DFT results

HSE gives Cu2MgSnS4 in I-42m a calculated smallest valence-to-conduction band separation at the same k-point of 1.48 eV. In experiments on it, the band gap is 1.6 eV. HSE predicts that Mg3Se2S in P-3m1 has a calculated smallest valence-to-conduction band separation at the same k-point of 3.64 eV. HSE gives Ca2Hf3O8 in C2/m a calculated smallest valence-to-conduction band separation at the same k-point of 5.96 eV and a calculated band-gap energy (incl. SOC) of 5.82 eV. HSE gives YCuTe2 in P3m1 a calculated smallest valence-to-conduction band separation at the same k-point of 2.13 eV. HSE gives scheelite-type KReO4 a calculated smallest valence-to-conduction band separation at the same k-point of 5.67 eV. HSE predicts that CePtSb in F-43m has a calculated smallest valence-to-conduction band separation at the same k-point of 1.00 eV. r²SCAN+U gives V2WO8 in Cm a calculated smallest valence-to-conduction band separation at the same k-point of 2.11 eV. HSE predicts that reidite (ZrSiO4) has a calculated smallest valence-to-conduction band separation at the same k-point of 6.08 eV. HSE gives Li2ZnSnTe4 in I-4 a calculated smallest valence-to-conduction band separation at the same k-point of 2.01 eV. HSE predicts that anorpiment (As2S3) in P-1 has a calculated smallest valence-to-conduction band separation at the same k-point of 2.89 eV. In the lab, As2S3 (phase not stated) shows a smallest direct gap of 2.9 eV (single crystal, 10 K, strong direct-transition edge, optical absorption). HSE gives Mo2SeS3 in P3m1 a calculated smallest valence-to-conduction band separation at the same k-point of 1.62 eV and a calculated band-gap energy (incl. SOC) of 1.15 eV. Measurements on Mo2SeS3 (alloy, P63/mmc) find an optical gap of 1.79 eV (1 layer, photoluminescence). HSE predicts that CuInSiS4 in I-4 has a calculated smallest valence-to-conduction band separation at the same k-point of 2.80 eV and a calculated band-gap energy (incl. SOC) of 2.73 eV. HSE gives Cu2HgSiSe2S2 in C2 a calculated smallest valence-to-conduction band separation at the same k-point of 1.23 eV and a calculated band-gap energy (incl. SOC) of 1.22 eV. HSE predicts that YAgBi2S5 in C2/m has a calculated smallest valence-to-conduction band separation at the same k-point of 1.33 eV, a volumetric mass density of 5.90 g/cm³ and an E_hull (compound itself excluded from the hull) of 66 meV atom⁻¹. HSE predicts that NaI3O8 in P-4 has a calculated smallest valence-to-conduction band separation at the same k-point of 4.72 eV. HSE gives SnI2Br2 in C2/c a calculated smallest valence-to-conduction band separation at the same k-point of 3.04 eV and a calculated band-gap energy (incl. SOC) of 2.79 eV. HSE predicts that Bi3InS6 in R3m has a calculated smallest valence-to-conduction band separation at the same k-point of 1.34 eV and a calculated band-gap energy (incl. SOC) of 0.71 eV. HSE predicts that Rb3BS3 in P21/c has a calculated smallest valence-to-conduction band separation at the same k-point of 3.74 eV. HSE gives LiInSe2 in R-3m a calculated smallest valence-to-conduction band separation at the same k-point of 1.89 eV, a volumetric mass density of 5.39 g/cm³ and an E_hull (compound itself excluded from the hull) of 91 meV atom⁻¹. When LiInSe2 (Pna21) is measured, the band gap is 2.8 eV (295 K, optical absorption). When LiInSe2 (orthorhombic, Pna21) is measured, the density is 4.47 g/cm³. HSE predicts that ilmenite-type MnSnO3 has a calculated smallest valence-to-conduction band separation at the same k-point of 2.46 eV. HSE gives InSbSe in Pnma a calculated smallest valence-to-conduction band separation at the same k-point of 1.61 eV. HSE gives Ca3Si2P4 in P21/c a calculated smallest valence-to-conduction band separation at the same k-point of 1.53 eV. HSE predicts that C4H7O4N7 in P-1 has a calculated smallest valence-to-conduction band separation at the same k-point of 2.97 eV. HSE gives Mg2ZnP2 in P3m1 a calculated smallest valence-to-conduction band separation at the same k-point of 2.24 eV. r²SCAN+rVV10 gives cubic GeTe in Fm-3m a calculated smallest valence-to-conduction band separation at the same k-point of 0.12 eV. r²SCAN+rVV10 predicts that ZnInAsSe in R3m has a calculated smallest valence-to-conduction band separation at the same k-point of 0.62 eV. HSE gives K2Hg3F8 in C2/m a calculated smallest valence-to-conduction band separation at the same k-point of 3.85 eV. rev-vdW-DF2 predicts that SiBrCl2 in P21/c has a calculated smallest valence-to-conduction band separation at the same k-point of 4.55 eV. HSE gives Ag2HgGeSe4 in I-42m a calculated smallest valence-to-conduction band separation at the same k-point of 0.51 eV and a calculated band-gap energy (incl. SOC) of 0.42 eV. HSE gives SrAgTeF in P4/nmm a calculated smallest valence-to-conduction band separation at the same k-point of 2.22 eV. r²SCANh gives Ba4Si3O10 in Cmce a calculated smallest valence-to-conduction band separation at the same k-point of 5.55 eV, a volumetric mass density of 5.95 g/cm³ and an E_hull (compound itself excluded from the hull) of 217 meV atom⁻¹. r²SCAN gives wurtzite ZnO in P63mc a calculated smallest valence-to-conduction band separation at the same k-point of 1.24 eV. Experiment gives ZnO (P63mc) a band gap of 3.37 eV (wurtzite, bulk).